| compound | symmetry | system | expt. | functional | remark | result |
|---|---|---|---|---|---|---|
| Zr6CI12 | R-3 | neutral H at an interstitial site (H_i), 38-atom cell | - | PBEsol | doubtful: the moment doesn't fit the electron count, so bands are partly filled on this k-mesh | net magnetic moment of the simulation cell (spin only) 0.739 μB; maximum local spin moment 0.061 μB |
| AgPtCuAl5 | Cmcm | - | - | PBEsol | - | V/N 15.0 Å³/atom |
| TiTaNb | P3m1 | neutral Ta-site vacancy (V_Ta), 27-atom cell | - | r2SCAN | - | average DOS within approximately ±0.4 eV of the Fermi level 1.346 states/eV per atom |
| CuAl2Se4 | I-42m | - | - | PET-OMat-S (machine-learned potential) | - | V/N 23.9 Å³/atom |
| Pd4Ge4SeS3 | P1 | - | - | r2SCAN | - | V/N 17.6 Å³/atom |
| Sn2SSe | Pmc21 | sheet, 2 layers | - | r2SCAN+rVV10 | - | mean nearest-neighbour (NN) spacing 2.649 Å; separation of the outermost nuclei along the surface normal 8.615 Å; average layer-to-layer distance 5.681 Å |
| Au2Cu13 | P-1 | - | - | PBEsol | - | bulk modulus 168 GPa |
| PbSnSSe | Cm | (010) surface, 6.3 Å film | - | HSE06 | - | electron affinity 3.99 eV |
| DyCu2Si2 | I4/mmm | (100) surface, 5.9 Å film | - | PBEsol | doubtful | average DOS within approximately ±0.2 eV of the Fermi level 1.701 states/eV per atom |
| WRh7 | Fm-3m | neutral Rh-on-W antisite, 32-atom cell, Rh-rich | - | mBEEF | doubtful: it includes the strain energy of another functional's geometry | formation energy 0.15 eV |
| HfTaWSn | Pm | - | - | PBEsol | - | ρ 14.51 g/cm^3; mean nearest-neighbour (NN) spacing 2.791 Å; average distance from W to its 8 nearest neighbors 2.838 Å; average distance from Ta to its 8 nearest neighbors 2.844 Å |
| Ru3RhAl4 | P4/mmm | (110) surface, 4.2 Å film | - | PBEsol | - | average DOS within approximately ±0.2 eV of the Fermi level 1.354 states/eV per atom |
| Hf3Ti2C2N3 | Imm2 | - | Hf3Ti2C2N3 (alloy, Fm-3m): Poisson's ratio 0.2 (sound velocity) | PBEsol | - | average DOS within approximately ±0.2 eV of the Fermi level 0.302 states/eV per atom; G_Hill 189.5 GPa; VRH Young's modulus 460.2 GPa; Poisson's ratio νH in the Hill approximation 0.215; polycrystalline longitudinal sound velocity 7.018 km s⁻¹; shear sound speed (polycrystalline) 4.231 km s⁻¹ |
| Pb2SeTe | Pmn21 | (100) surface, 11.1 Å film | - | r2SCAN | - | electron affinity 3.97 eV |
| Ga4P3Sb | P3m1 | neutral P vacancy (site 3 of 3), 32-atom cell | - | PBEsol | doubtful | net magnetic moment of the simulation cell (spin only) 0.447 μB; maximum local spin moment 0.042 μB |
| KCuHfS3 | Cmcm | substitutional Nb impurity at the Hf site (Nb_Hf), 1 in 6 | undoped KCuHfS3 (Cmcm): band gap 1.7 eV (powder, diffuse reflectance) | RS-DDH | - | theoretical largest gap near EF 1.345 eV; theoretical HOMO-LUMO gap 1.345 eV; net magnetic moment of the simulation cell (spin only) 1 μB; maximum local spin moment 0.681 μB |